At the M06-2X level, tetragonal ordered Ga0.8Al0.2N [I-4, tetragonal] shows a calculated smallest direct gap of 6.954 eV. In the lab, Ga0.8Al0.2N (alloy, wurtzite, P63mc) shows a band gap of 3.88 eV (film, 295 K, optical transmission).

According to DFT-PBEsol, SrMg2TeO6 [R-3] (at 10 GPa) has a lowest optical phonon at the zone centre (negative if imaginary) of 102.7 cm⁻¹, a mean electronic relative permittivity of 3.437, a long-wavelength refractive index (mean over directions) of 1.854 and a birefringence (extraordinary less ordinary index) of 0.046.

At the MACE-MPA-0 (machine-learned potential) level, SrZnPtO4 [P2/m] shows an energy of formation of -1.61 eV per atom.

According to DFT (r2SCAN), Ca3In2Sn [Cmmm] has a lattice constant a of 5.460 Å, a lattice constant b of 16.77 Å, a lattice constant c of 3.711 Å, a density of 4.579 g/cm³ and a mean distance to the nearest neighbour of 3.266 Å.

According to r²SCAN+rVV10, NiGaSn [F-43m] has a volume of 17.0 Å³ per atom.

At the DFT (r2SCAN) level, SrCuSeF [P4/nmm] (+1% uniaxial strain along [110]) shows an energy relative to the unstrained cell of 0.351 meV/atom and a uniaxial stress, positive in tension of 0.618 GPa.

At the DFT (r2SCAN) level, orthorhombic intermetallic MoPt [Pmma, orthorhombic] (under biaxial strain of -0.8% in the (010) plane) shows a volume of 15.0 Å³ per atom.

At the DFT-PBEsol level, rhombohedral intermetallic Sr2AuCu [R3m, rhombohedral] shows a lowest optical phonon at the zone centre (negative if imaginary) of 75.13 cm⁻¹, a resistivity from phonons at 300 K (in the basal plane) of 13.81 μΩ cm, a resistivity from phonons at 300 K (along c) of 14.29 μΩ cm, an electron-phonon coupling constant λ of 0.173 and an electrons' mean free path at 300 K of 15.63 nm.

According to r²SCAN+SOC, hexagonal ZrNbGaC (zirconium niobium gallium carbide) [P-6m2, hexagonal] has a density of states within about 0.2 eV of the Fermi level of 0.325 states/eV per atom.

At the DFT (r2SCAN) level, Al7P4Sb3 [R3m] shows an energy of formation of -0.45 eV per atom.

According to hybrid DFT (HSE06), hexagonal intermetallic ZnAu2Al [P63/mmc, hexagonal] has an energy of formation of -0.28 eV per atom.

According to DFT (r2SCAN), triclinic Li2InAlSeS3 [P1, triclinic] (under biaxial strain of +1.6% in the (001) plane) (remark: without LO-TO splitting) has a top optical phonon of 430 cm⁻¹.